First-principles data

We ran r²SCAN+SOC on Mg2PdAu6(0 1 0) surface in No. 12 (7.9 Å film) (remark: doubtful: it includes the strain energy of another functional's geometry) and found that its surface energy is 1.25 J/m2.

When a Cu-on-Si substitution in Sc5Si3 in No. 193 (1 in 12) is calculated with PBEsol, the density of states within about 0.4 eV of the Fermi level is 0.786 states/eV per atom.

We ran HISS on Mn3Fe2Co2(11-20) surface in No. 166 (4.8 Å film) (remark: doubtful: it includes the strain energy of another functional's geometry) and found that its surface energy is 3.16 J/m2.

When TaSn2 in No. 181 is calculated with PBEsol, the volume is 20.2 Å³/atom. In experiments on TaSn2 (Fddd), the volume is 22.04 Å³/atom (diffraction).

When a nanosheet of GeSiS3 in No. 14 (1 layer) is calculated with r²SCAN, the electron affinity is 3.29 eV.

When a neutral Mg interstitial in Mg7Al in I4/mmm (40-atom cell) is calculated with r²SCAN, the largest shift of a host atom is 2.695 Å.

We ran SevenNet-0+D3(BJ) (machine-learned potential) on a Br-on-S substitution (site 1 of 2) in Cs2Ni3S4 in No. 194 (1 in 16) and found that its substitution energy is 0.27 eV.

When a (001)-cut slab of ScZnIn2 (about 7 Å thick ({0001} on the underlying hexagonal axes), with Hg for the outermost In) is calculated with HISS+SOC, the theoretical band gap is 0.00 eV.

We ran optB88-vdW on BaAg2SiSe2Te2 in No. 5 and found that its theoretical widest gap near the Fermi level is 0.616 eV and its theoretical gap between filled and empty levels is 0.616 eV.

We ran r²SCAN on a Fe-on-Mn substitution in NaMnO4 in No. 14 (1 in 4) and found that its net spin moment of the cell is 1 μB and its largest spin moment on one atom is 0.681 μB.

When Ag substituting for Mo in TiV2Mo in F-43m (12.5% Ag) is calculated with PBEsol, the density of states within about 0.4 eV of the Fermi level is 1.468 states/eV per atom.

When the (0001) surface of RuRh3 in P63/mmc (8.6 Å film) is calculated with r²SCAN, the mean distance to the nearest neighbour is 2.604 Å, the distance between the film's outermost nuclei is 6.387 Å and the shortest distance between two atoms is 2.587 Å.

We ran optPBE-vdW on AuCu3In(0 0 1) surface in No. 74 (6.4 Å film) (remark: doubtful: it includes the strain energy of another functional's geometry) and found that its surface energy is 1.10 J/m2.

We ran HSE12s on an Au-on-Cu substitution in Ti2CuSn in No. 123 (1 in 8) and found that its density of states within about 0.4 eV of the Fermi level is 0.713 states/eV per atom.

When a (001)-cut slab of CaTiF6 (about 8 Å thick, with Br for the outermost F) is calculated with TASK, the ionization potential is 8.15 eV.

We ran HSE06 on Al substituting for Co (16-fold site) in FeCo2 in R3m (1 in 16) and found that its density of states within about 0.4 eV of the Fermi level is 0.329 states/eV per atom, its spin polarisation near the Fermi level is -32.98 %, its net spin moment of the cell is 51.83 μB and its largest spin moment on one atom is 3.266 μB.